Computed values

HSE06 run on monoclinic KNdW2O8 (potassium neodymium double tungstate) in C2/m, neutral O-site vacancy (site 4 of 5), 24-atom cell finished: calculated energy gap between occupied and unoccupied states = 1.243 eV, total magnetic moment per cell = 6 μB, largest atomic spin magnetic moment = 2.928 μB
HSE06 run on C40 chromium disilicide, Ca replacing Cr, 1 in 9 (remark: doubtful: the moment doesn't fit the electron count, so bands are partly filled on this k-mesh) finished: calculated energy gap between occupied and unoccupied states = 0.000 eV, total magnetic moment per cell = 1.75 μB, largest atomic spin magnetic moment = 0.928 μB
PBEsol run on trigonal Sr9Sn3O2 in P-3m1, Bi replacing Sn (site 2 of 2), 1 in 6 finished: calculated energy gap between occupied and unoccupied states = 0.000 eV
HSE06 run on rhombohedral Cu3P2O8 in R3 (remark: not the ground state) finished: calculated energy gap between occupied and unoccupied states = 3.372 eV, largest atomic spin magnetic moment = 0.778 μB [lab value: Cu3P2O8 (P-1): ordered moment = 0.68 μB (for Cu)]
PBEsol run on delafossite YCuO2 in R-3m, Sn replacing Y, 1 in 7 finished: calculated energy gap between occupied and unoccupied states = 0.044 eV
HSE06 run on hexagonal ZnMoN2 in P6_3mc, neutral Zn-on-Mo antisite, 32-atom cell finished: calculated energy gap between occupied and unoccupied states = 0.000 eV
DD-RSH-CAM run on monoclinic KTcCl3 in Cc, S replacing Cl (site 1 of 6), 1 in 24 finished: calculated energy gap between occupied and unoccupied states = 3.450 eV, total magnetic moment per cell = 1 μB, largest atomic spin magnetic moment = 1.293 μB
PBEsol run on monoclinic NaSeAsS in Cc, neutral As-site vacancy, 32-atom cell finished: calculated energy gap between occupied and unoccupied states = 0.000 eV
PBEsol+D3(BJ) run on tetragonal RbZn4As3 in P4/mmm, Sb replacing As (8-fold site), 1 in 12 finished: calculated energy gap between occupied and unoccupied states = 0.000 eV
PBEsol run on zinc orthosilicate-II, Cr replacing Zn, 1 in 12 finished: calculated energy gap between occupied and unoccupied states = 0.000 eV
HISS run on Mg7NiO8 in P4/mmm, neutral O vacancy (site 3 of 4), 32-atom cell finished: calculated energy gap between occupied and unoccupied states = 1.993 eV, total magnetic moment per cell = 4 μB, largest atomic spin magnetic moment = 1.774 μB
HSE06 run on monoclinic Sr2CuP2O8 in C2/m, Si replacing P, 1 in 4 (remark: not the ground state) finished: calculated energy gap between occupied and unoccupied states = 1.692 eV, total magnetic moment per cell = 1 μB, largest atomic spin magnetic moment = 0.758 μB